Simulation summary

NaRhBr6 (space group R-3)
functional: AM05
remark: doubtful: it includes the strain energy of another functional's geometry
ΔEf: -0.67 eV atom⁻¹

monoclinic BiO2 (bismuth oxide) (space group C2/c, No. 15)
functional: BEEF-vdW
atomic volume: 15.2 Å^3/atom
experiment: volume = 13.98 Å³/atom (diffraction)

monoclinic intermetallic Au3Ag4In2 (space group C2/m, No. 12)
functional: SevenNet-l3i5 (machine-learned potential)
ΔEf: -0.12 eV atom⁻¹

tetragonal CrTeO6 (space group P4/mmm, No. 123)
functional: CHGNet 0.3.0 (machine-learned potential)
atomic volume: 13.4 Å^3/atom

rhombohedral intermetallic CuPdSn6 (space group R-3, No. 148), same cell size and shape as CuAuSn6
functional: SevenNet-l3i5 (machine-learned potential)
compression modulus: 46 GPa

monoclinic Fr4NaAg3S4 (francium sodium silver sulfide) (space group C2/m, No. 12), pressure: 1 GPa
functional: r²SCAN
calculated lowest direct bandgap: 2.376 eV

tetragonal CSe2 (space group P42/mnm, No. 136), pressure: 3 GPa
functional: LDA
calculated lowest direct bandgap: 1.484 eV

monoclinic In2AlSb2As (space group Cm, No. 8)
functional: TPSSh
calculated E_gap: 0.70 eV

CoRhAs2 (space group P21/m)
functional: PBEsol+DMFT
calculated E_gap: 0.00 eV

monoclinic C6H3Cl3 (space group C2/c, No. 15), (001) in-plane biaxial strain of -1.6%
functional: HSE06+D3
unit-cell parameter a: 9.413 Å
length of lattice vector b: 11.12 Å
c lattice constant: 7.278 Å
mass density: 1.675 g cm⁻³
average nearest-neighbor distance ⟨dNN⟩: 1.315 Å
minimum first-shell coordination distance d_min of H: 1.081 Å

orthorhombic NbAlF5 (niobium aluminum fluoride) (space group Immm, No. 71)
functional: PBEsol
remark: doubtful: a missing or small moment may come from starting with too little spin, or none
ΔEf: -2.58 eV atom⁻¹

CrMnPt6 (space group P4/mmm), -2% biaxial strain in the (110) plane
functional: r²SCAN
strain component in the direction normal to (110): 2.243 %

TiMnPdCd (space group Pmmm), +1.5% biaxial strain in the (010) plane, other dimensions held
functional: PBEsol
remark: doubtful
average nearest-neighbor distance ⟨dNN⟩: 2.702 Å
minimum first-shell coordination distance d_min of Ti: 2.702 Å
first-shell Ti bond distance (max.): 2.944 Å

GeO2 (space group Pbca)
functional: TPSS
me*: 0.24 mₑ

tetragonal Cd2GeTe4 (space group I-42m, No. 121)
functional: vdW-DF-cx
me*: 0.15 mₑ

monoclinic MoSn2S4Se2 (space group C2/m, No. 12), (001) in-plane biaxial strain of +1%
functional: r²SCAN+rVV10
first-shell Se bond distance (max.): 2.688 Å
strain component in the direction normal to (001): -1.077 %

cubic intermetallic V6RhPd (space group Pm-3, No. 200)
functional: PBEsol
isotropic Poisson ratio (VRH): 0.307
speed of sound (longitudinal, polycrystalline): 6.682 km s⁻¹
vt (polycrystal): 3.526 km s⁻¹
elastic-constant Debye temperature TD: 495.9 K

2H-WSe2 (space group P63/mmc, No. 194)
functional: HSE06
optical transition energy (median): 4.922 eV

monoclinic AsSF (space group P21, No. 4)
functional: HSE06+D3(BJ)
calculated lowest direct bandgap: 3.299 eV
direction-averaged hole mass mh (harmonic mean): 1.001 mₑ

tetragonal BeZnGe2As4 (space group I-42m, No. 121)
functional: r²SCAN
unit-cell parameter a: 5.540 Å
c lattice constant: 10.99 Å
mass density: 5.112 g cm⁻³
average nearest-neighbor distance ⟨dNN⟩: 2.322 Å

triclinic ordered MgSn0.75Ge0.25P2 (space group P1, No. 1)
functional: PET-MAD-S 1.6 (machine-learned potential)
isotropic shear modulus μ (Hill approximation): 26.94 GPa
isotropic Young's modulus in the Voigt–Reuss–Hill (VRH) scheme: 70.38 GPa
isotropic Poisson ratio (VRH): 0.306
speed of sound (longitudinal, polycrystalline): 5.420 km s⁻¹
vt (polycrystal): 2.865 km s⁻¹
elastic-constant Debye temperature TD: 328.4 K

orthorhombic Ti3CrN2 (titanium chromium nitride) (space group Imma, No. 74)
functional: r²SCAN
remark: doubtful
atomic volume: 11.9 Å^3/atom

tetragonal La2IrO5 (lanthanum iridium oxide) (space group I4/m, No. 87), (100) in-plane biaxial strain of -0.8%
functional: r²SCAN
atomic volume: 14.6 Å^3/atom

tetragonal intermetallic EuAgAl3 (space group I4mm, No. 107)
functional: r²SCAN
C13: 55.82 GPa
C33: 103.1 GPa
C44: 45.35 GPa
maximum spin magnetic moment on a single atom: 6.786 μ_B
isotropic Poisson ratio (VRH): 0.263
speed of sound (longitudinal, polycrystalline): 4.731 km s⁻¹